First-principles data

1. GaN (gallium(III) nitride), -1.2% equibiaxial strain in (11$\bar{2}$0): PBE (remark: without LO-TO splitting) highest phonon wavenumber at q = 0 (without LO–TO splitting) 671 1/cm [experiment: unstrained GaN (P63mc): highest zone-centre phonon = 692 cm⁻¹ (300 K, inelastic x-ray scattering)]
2. HfNF (F$\bar{4}$3m): PBE (remark: without LO-TO splitting) highest phonon wavenumber at q = 0 (without LO–TO splitting) 532 1/cm
3. Ca3ZrCAs2 (P-6m2): MACE-MPA-0 (machine-learned potential) (remark: without LO-TO splitting) highest phonon wavenumber at q = 0 (without LO–TO splitting) 387 1/cm
4. HgSiCSe, 2D sheet: PET-OMAD-S (machine-learned potential) (remark: without LO-TO splitting) highest phonon wavenumber at q = 0 (without LO–TO splitting) 778 1/cm
5. CsCl-type TiCu: PET-OMAD-S (machine-learned potential) (remark: without LO-TO splitting) highest phonon wavenumber at q = 0 (without LO–TO splitting) 201 1/cm
6. H$_{4}$NF (P6$_{3}$mc): r2SCAN (remark: without LO-TO splitting) highest phonon wavenumber at q = 0 (without LO–TO splitting) 3189 1/cm [experiment: highest zone-centre phonon = 2876 cm⁻¹ (powder, Raman spectroscopy)]
7. GaAl$_{2}$P$_{3}$ (P3m1): GFN1-xTB (tight binding) (remark: without LO-TO splitting) highest phonon wavenumber at q = 0 (without LO–TO splitting) 390 1/cm
8. VSe$_{2}$ (vanadium diselenide), 2D sheet: CHGNet 0.3.0 (machine-learned potential) (remark: without LO-TO splitting) highest phonon wavenumber at q = 0 (without LO–TO splitting) 210 1/cm
9. trigonal selenium (P3$_{1}$21), +2% equibiaxial strain in (0001): MACE-MPA-0+D3(BJ) (machine-learned potential) (remark: without LO-TO splitting) highest phonon wavenumber at q = 0 (without LO–TO splitting) 212 1/cm [experiment: unstrained Se (trigonal, P3121): highest zone-centre phonon = 233 cm⁻¹ (vibrational spectroscopy)]
10. ThBi$_{2}$ (P4/nmm), at 4 gigapascals: PET-OMat-S (machine-learned potential) (remark: without LO-TO splitting) highest phonon wavenumber at q = 0 (without LO–TO splitting) 121 1/cm
11. GaAlP$_{2}$ (P3m1): PBEsol (remark: without LO-TO splitting) highest phonon wavenumber at q = 0 (without LO–TO splitting) 436 1/cm
12. Na$_{3}$Cl$_{2}$I (P$\bar{3}$m1): PBE (remark: without LO-TO splitting) highest phonon wavenumber at q = 0 (without LO–TO splitting) 211 1/cm
13. 4H-ZnS (P63mc), -1.6% biaxial strain in the (0001) plane: PBE (remark: without LO-TO splitting) highest phonon wavenumber at q = 0 (without LO–TO splitting) 331 1/cm [experiment: unstrained ZnS (F-43m): highest zone-centre phonon = 278 cm⁻¹ (at 16 K, by Raman scattering)]
14. W$_{2}$Nb$_{2}$Si$_{3}$Ge (Pmm2): PET-OMAD-S (machine-learned potential) (remark: without LO-TO splitting) highest phonon wavenumber at q = 0 (without LO–TO splitting) 433 1/cm
15. lithium niobite (LiNbO$_{2}$), +2% equibiaxial strain in (11$\bar{2}$0): PBEsol (remark: without LO-TO splitting) highest phonon wavenumber at q = 0 (without LO–TO splitting) 689 1/cm
16. Hf$_{3}$CN$_{2}$ (Immm): PET-OMat-S (machine-learned potential) (remark: without LO-TO splitting) highest phonon wavenumber at q = 0 (without LO–TO splitting) 603 1/cm
17. marcasite-type RuP2 (Pnnm), +3% biaxial strain in the (100) plane: CHGNet 0.3.0 (machine-learned potential) (remark: doubtful: it relaxed to a cell whose proportions differ from the given one's by over 8%; without LO-TO splitting) highest phonon wavenumber at q = 0 (without LO–TO splitting) 273 1/cm
18. CaCl2-type calcium bromide (Pnnm), uniaxial [010] strain of +1%: PBEsol (remark: without LO-TO splitting) highest phonon wavenumber at q = 0 (without LO–TO splitting) 210 1/cm
19. 3R-tungsten disulphide, at 1.5 gigapascals: LDA (remark: without LO-TO splitting) highest phonon wavenumber at q = 0 (without LO–TO splitting) 439 1/cm [experiment: WS2 (P63/mmc): highest zone-centre phonon = 438 cm⁻¹ (at 300 K, by infrared reflectance, on a pressed pellet)]
20. AgSe3 (Im-3m): PET-OMat-S (machine-learned potential) (remark: without LO-TO splitting) highest phonon wavenumber at q = 0 (without LO–TO splitting) 134 1/cm
21. GaAl$_{5}$P$_{3}$As$_{3}$ (Cm): PET-OMat-S (machine-learned potential) (remark: without LO-TO splitting) highest phonon wavenumber at q = 0 (without LO–TO splitting) 417 1/cm
22. TiWRu$_{2}$ (P4/mmm): PET-OMat-S (machine-learned potential) (remark: without LO-TO splitting) highest phonon wavenumber at q = 0 (without LO–TO splitting) 270 1/cm
23. TaSi2CGe2 (Cm): PET-OMAD-S (machine-learned potential) (remark: without LO-TO splitting) highest phonon wavenumber at q = 0 (without LO–TO splitting) 812 1/cm
24. CsScCl4 (R-3m): SevenNet-l3i5 (machine-learned potential) (remark: without LO-TO splitting) highest phonon wavenumber at q = 0 (without LO–TO splitting) 329 1/cm
25. SnSi$_{2}$Ge$_{3}$ (I$\bar{4}$m2): GFN1-xTB (tight binding) (remark: without LO-TO splitting) highest phonon wavenumber at q = 0 (without LO–TO splitting) 340 1/cm
26. Si$_{2}$GeSn (P3m1), -1.5% equibiaxial strain in (0001): PET-OMAD-S (machine-learned potential) (remark: without LO-TO splitting) highest phonon wavenumber at q = 0 (without LO–TO splitting) 382 1/cm
27. zinc blende cuprous chloride, uniaxial [110] strain of +3%: GFN1-xTB (tight binding) (remark: without LO-TO splitting) highest phonon wavenumber at q = 0 (without LO–TO splitting) 220 1/cm [experiment: unstrained CuCl (F-43m): highest zone-centre phonon = 173 cm⁻¹ (single crystal, 80 K, Raman)]
28. NbMo2 (P-3m1): PET-OMat-S (machine-learned potential) (remark: without LO-TO splitting) highest phonon wavenumber at q = 0 (without LO–TO splitting) 230 1/cm
29. tetragonal ZrOS (P4/nmm), +3% uniaxial strain along [110]: PBEsol (remark: without LO-TO splitting) highest phonon wavenumber at q = 0 (without LO–TO splitting) 577 1/cm
30. Al$_{3}$P$_{2}$As (P3m1): PBE (remark: without LO-TO splitting) highest phonon wavenumber at q = 0 (without LO–TO splitting) 427 1/cm
31. rock-salt SnP (Fm-3m), -1.5% uniaxial strain along [001]: vdW-DF2 (remark: without LO-TO splitting) highest phonon wavenumber at q = 0 (without LO–TO splitting) 73 1/cm
32. GaSBr, 2D sheet: PBEsol (remark: without LO-TO splitting) highest phonon wavenumber at q = 0 (without LO–TO splitting) 345 1/cm